Computed values

InAl3P2As2 [No. 25], +3% equibiaxial strain in (010), other strain components zero by GW (G₀W₀@PBE) -> theoretical minimum vertical band gap 1.900 eV
Bi6Te5Se [P3m1], -2% uniaxial strain along [1-100] by GFN1-xTB (tight binding) -> energy relative to the unstrained structure 1.316 meV per atom, uniaxial stress (tension positive) -0.692 GPa
SnPbSi6 [No. 160] by LDA -> Voigt–Reuss–Hill shear modulus 40.74 GPa, Hill Young's modulus EH 103.1 GPa, elastic tensor component C11 135.9 GPa, elastic tensor component C12 48.06 GPa, elastic tensor component C13 40.07 GPa, elastic tensor component C33 130.5 GPa
rocksalt zirconium monocarbide by PET-MAD-S 1.6 (machine-learned potential) -> longitudinal wave speed cL in a polycrystal 8.010 km/s, transverse acoustic velocity vT in polycrystalline form 4.887 km/s, Debye temperature from elastic wave velocities 680.4 K; vs expt.: longitudinal speed of sound 8.24 km/s (298 K), Debye temperature 699 K (experimental value quoted from Chang)
zinc-blende InAs [F-43m], -1% uniaxial strain along [111] by PBEsol -> cell volume per atom 28.1 Å³ per atom; vs expt.: unstrained InAs (F-43m): volume 27.79 Å³/atom (diffraction)
Sc4InN5 [I4/mmm], -0.75% biaxial strain in the (001) plane by mBJ -> theoretical minimum vertical band gap 1.231 eV
BaB2S4 [No. 9], ε_biax = +2.4% in the (100) plane by MACE-MPA-0 (machine-learned potential) -> cell volume per atom 23.0 Å³ per atom; vs expt.: unstrained BaB2S4 (Cc): volume 20.99 Å³/atom (diffraction)
SnSiGe2 [No. 25] by LDA (remark: doubtful: it includes the strain energy of another functional's geometry) -> formation enthalpy 0.08 eV per atom
OsGe [P213] by LDA -> formation enthalpy 0.07 eV per atom
zinc thiogallate [No. 166] by PET-OMAD-S+D3(BJ) (machine-learned potential) -> total-energy difference E − E_I-4 75.89 meV per atom
germanium by r2SCAN -> νH 0.196, empirical Vickers hardness estimate 8.169 GPa, longitudinal wave speed cL in a polycrystal 5.210 km/s, transverse acoustic velocity vT in polycrystalline form 3.203 km/s, Debye temperature from elastic wave velocities 370.7 K; vs expt.: Poisson's ratio 0.207 (isotropic average of measured elastic constants), Knoop hardness 7.65 GPa, longitudinal speed of sound 5.41 km/s, transverse speed of sound 3.18 km/s (298 K, quasi-isotropic), Debye temperature 366 K (calorimetric, low-temperature limit)
Hf2PtNiGe2 [No. 115] by PBE (remark: doubtful: the gap is so narrow that the bands may be inverted) -> average electron effective mass 0.67 m₀
Sc5AlN6 [No. 156], constrained to the Ga5AlN6 lattice by PET-OMAD-S (machine-learned potential) -> elastic tensor component C11 332.5 GPa, elastic tensor component C12 292.4 GPa, elastic tensor component C13 286.3 GPa, elastic tensor component C33 226.4 GPa, elastic tensor component C44 40.62 GPa
IrNi2Cu2Al5 [Cm] by PET-OMat-S (machine-learned potential) -> incompressibility 140 GPa
NdMnB4 [No. 55] by PBE -> cell volume per atom 10.2 Å³ per atom
cobalt(II) chloride, freestanding sheet, in-plane strain: +1.2%, biaxial by PBE (remark: doubtful) -> theoretical energy gap 0.43 eV
Mn2SeTe [No. 187], +1.6% equibiaxial strain in (0001), other strain components zero by r2SCAN -> largest single-site spin moment (m_max) 4.285 μB
Ba2TaSnO6 [No. 123] by PET-OMat-S (machine-learned potential) -> cell volume per atom 15.0 Å³ per atom
RhCu [No. 51], +2.4% uniaxial strain parallel to [010] by PBE -> density of states within about 0.2 eV of the Fermi energy 1.262 states/eV per atom, average electron speed at the Fermi level 2.596 10⁵ m/s, degree of spin polarisation around EF -17.05 %, largest single-site spin moment (m_max) 0.694 μB
In3AlP2As2 [No. 6] by PET-OMat-S (machine-learned potential) -> cell volume per atom 26.4 Å³ per atom
K3RbF4 [Cmmm] by PET-MAD-S 1.6 (machine-learned potential) -> incompressibility 34 GPa
Li2CdSiS4 [I-4], -3% uniaxial strain along [001] by r2SCAN -> cell volume per atom 20.9 Å³ per atom
LiPbBr3 [No. 221] by LDA (remark: doubtful: it includes the strain energy of another functional's geometry) -> formation enthalpy -1.03 eV per atom
gallium(III) nitride, +2.4% equibiaxial strain in (10-10), other strain components zero by PBE -> energy relative to the unstrained structure 16.34 meV per atom, direction-averaged in-plane stress σip (positive for tension) 8.961 GPa
NiCo2AgAl2 [P-4m2] by EAM (force field) (remark: doubtful: it relaxed to a cell whose proportions differ from the given one's by over 8%) -> incompressibility 86 GPa
Sc2InAl2N5 [No. 12] by PET-OMat-S (machine-learned potential) -> cell volume per atom 10.7 Å³ per atom
cubic LaAlO3 [Pm-3m], +1% biaxial strain in the (111) plane by PBE -> theoretical energy gap 3.42 eV; vs expt.: unstrained LaAlO3 (amorphous): band gap 5.6 eV
LiNbO3-type magnesium metastannate, -3% uniaxial strain parallel to [0001] by PET-OMat-S (machine-learned potential) -> cell volume per atom 11.4 Å³ per atom
K2NiF4-type Ca2GeO4 [I4/mmm] by PBEsol -> lattice parameter along the a axis 3.740 Å, unit cell dimension c 11.64 Å, density 4.422 g/cc, mean nearest-neighbor separation 1.980 Å, shortest O–neighbor distance in the first coordination shell 1.870 Å, longest O–neighbour distance in the first coordination sphere 1.891 Å; vs expt.: a = 3.7, c = 11.88 Å (K2NiF4 type, 298 K, X-ray powder diffraction), density 4.42 g/cm³ (K2NiF4 type, 298 K, X-ray density, X-ray powder diffraction)
HfZrN2 [P4/mmm] by r2SCAN -> cell volume per atom 11.8 Å³ per atom
monoclinic GaAlO3 [No. 12], ε_biax = -3% in the (001) plane by RPBE -> theoretical energy gap 3.74 eV; vs expt.: GaAlO3 (alloy, R-3c): band gap 6.45 eV (film, XPS energy-loss onset)
fluorite silicon dioxide by MACE-MPA-0+D3(BJ) (machine-learned potential) -> total-energy difference E − E_C2/c 1041 meV per atom